DFT results

Ta2MoN3 in P-62m, (21-30) surface | r2SCAN | surface energy: 2.5 J/m2
tungsten manganese silicide W$_2$Mn$_3$Si in P6$_3$/mmc, hexagonal | r2SCAN | bulk modulus: 253 GPa
sodium yttrium copper oxide NaYCu$_2$O$_4$ in I4/mmm, tetragonal | r2SCAN+U | formation energy: -1.9 eV/atom
kesterite Ag$_2$FeSnS$_4$ | r2SCAN | volume: 23 Å³/atom; vs expt.: Ag2FeSnS4 (I-42m): volume 22.57 Å³/atom (diffraction)
nickel aluminum silicide Ni$_2$AlSi in Fm-3m, cubic | r2SCAN | density: 6.42 g/cm³ | energy above competing phases: 46 meV/atom | cohesive energy: 4.93 eV/atom | states at Fermi level: 0.28 per eV per atom
Ag3AuSe2 in I4132, (310) surface | r2SCAN | surface energy: 0.4 J/m2
potassium lithium zinc arsenide KLiZn$_2$As$_2$ in P-3m1, trigonal | r2SCAN+rVV10 | density: 4.39 g/cm³ | energy above competing phases: 32 meV/atom | cohesive energy: 2.58 eV/atom
K3NaSn4S6 in Cm | r2SCAN+rVV10 | density: 3.40 g/cm³ | cohesive energy: 3.52 eV/atom
Pd$_9$Zn$_{10}$ intermetallic in Immm, orthorhombic, (001) face | r2SCAN | work function: 3.3 eV
TlCuCd2Sb2S6 in I-42m, temperature: 300 | HSE06 | lattice thermal conductivity in its best direction at 300 K by the Boltzmann equation in HSE06: 0.47 W/(m K) | mean lattice thermal conductivity with one isotope of each element at 300 K by the Boltzmann equation in HSE06: 0.43 W/(m K) | share of the heat-carrying phonons' scattering that is by four-phonon collisions at 300 K by the Boltzmann equation in HSE06: 21.9 % | free path beyond which half of the heat is carried at 300 K by the Boltzmann equation in HSE06: 3.3 nm | lattice thermal conductivity along a at 300 K by the Boltzmann equation in HSE06: 0.40 W/(m K) | lattice thermal conductivity along b at 300 K by the Boltzmann equation in HSE06: 0.40 W/(m K)
CuHgZnGaSeS$_3$ in P1, triclinic | TASK | computed excess of the least direct gap over the band gap in TASK: 0.00 eV
ScTeS in C2/m | r2SCAN | formation energy: -1.5 eV/atom
AuGeSiP$_3$ in Cc, monoclinic | HSE06 | computed least direct gap: 0.56 eV
Zr$_2$P$_4$O$_{13}$S in C2, monoclinic | HSE06 | computed least direct gap: 3.76 eV | computed band gap with spin-orbit coupling: 3.73 eV
B$_5$CN$_4$ in R3m, rhombohedral | r2SCAN | formation energy: -1.0 eV/atom
magnesium chromium rhodium sulfide MgCrRhS$_4$ in Imma, orthorhombic | HSE06 | computed band gap: 2.1 eV